First-principles data

MAX-phase niobium gallium carbide, -1.2% (11$\bar{2}$0) biaxial strain by r2SCAN → density of states within about 0.2 eV of the Fermi energy 0.421 states/eV per atom, strain energy per atom 4.572 meV/atom, mean in-plane stress σ$_{∥}$ (positive = tensile) -4.396 GPa
barium pernitride (#139) by rVV10 → density of states within about 0.2 eV of the Fermi energy 0.605 states/eV per atom, average electron speed at the Fermi level 5.085 10⁵ m/s, direction-averaged Drude plasma frequency 4.933 eV, unscreened plasma energy in the basal plane 4.155 eV, c-axis Drude plasma frequency 6.202 eV, direction-averaged resistivity scaling figure of merit (ρ$_{0λ}$) 11.27 10⁻¹⁶ Ω m²
AlCuNiTi (#187), at the lattice parameters of ZrNiCuAl by optB88-vdW → density of states within about 0.2 eV of the Fermi energy 0.772 states/eV per atom
Cu$_{4}$LiY (#216) by HSE06 → density of states within about 0.2 eV of the Fermi energy 0.560 states/eV per atom
γ-TiAl (P4/mmm) by PBEsol → density of states within about 0.2 eV of the Fermi energy 0.924 states/eV per atom, average electron speed at the Fermi level 3.616 10⁵ m/s
Au$_{2}$CeSi$_{2}$ (#139) by PBEsol → density of states within about 0.2 eV of the Fermi energy 1.674 states/eV per atom, spin polarisation in the vicinity of the Fermi level 71.65 %, largest on-site spin moment 0.550 μ_B; vs measured: ordered moment = 1.29 μB (for Ce, 5 K, ordered moment of the A-type antiferromagnet)
Pd$_{2}$Ta$_{3}$ (#139), ε$_{biax}$ = +2% in the (001) plane, all other strains zero by r2SCAN+SOC → density of states within about 0.2 eV of the Fermi energy 0.707 states/eV per atom, strain energy per atom 18.91 meV/atom, mean in-plane stress σ$_{∥}$ (positive = tensile) 8.714 GPa
Ba$_{2}$FN$_{2}$ (#15), -1% (001) biaxial strain by HSE06 (remark: doubtful: a missing or small moment may come from starting with too little spin, or none) → density of states within about 0.2 eV of the Fermi energy 0.130 states/eV per atom
Tl2Se3 (C2/c) by r2SCAN → density of states within about 0.2 eV of the Fermi energy 0.390 states/eV per atom
AlBaCu$_{2}$ (#194) by r2SCAN+D3(BJ)-ATM → density of states within about 0.2 eV of the Fermi energy 0.506 states/eV per atom
Cu$_{3}$HfTi$_{2}$ (#164), at the lattice parameters of HfTi$_{2}$Zn$_{3}$ by AM05 → density of states within about 0.2 eV of the Fermi energy 1.010 states/eV per atom, spin polarisation in the vicinity of the Fermi level 10.75 %, largest on-site spin moment 0.754 μ_B
ZrZnAg (P4/nmm) by LDA → density of states within about 0.2 eV of the Fermi energy 0.571 states/eV per atom
Ni$_{2}$YZn$_{3}$ (#191) by WC → density of states within about 0.2 eV of the Fermi energy 0.639 states/eV per atom
AlInPb$_{2}$ (#123) by rev-vdW-DF2 → density of states within about 0.2 eV of the Fermi energy 0.458 states/eV per atom, average electron speed at the Fermi level 10.04 10⁵ m/s
L12 AgPd$_{3}$, -1.5% (001) biaxial strain by MN12-SX → density of states within about 0.2 eV of the Fermi energy 0.590 states/eV per atom
AgNb$_{4}$Pd (#65) by HSE06 → density of states within about 0.2 eV of the Fermi energy 0.483 states/eV per atom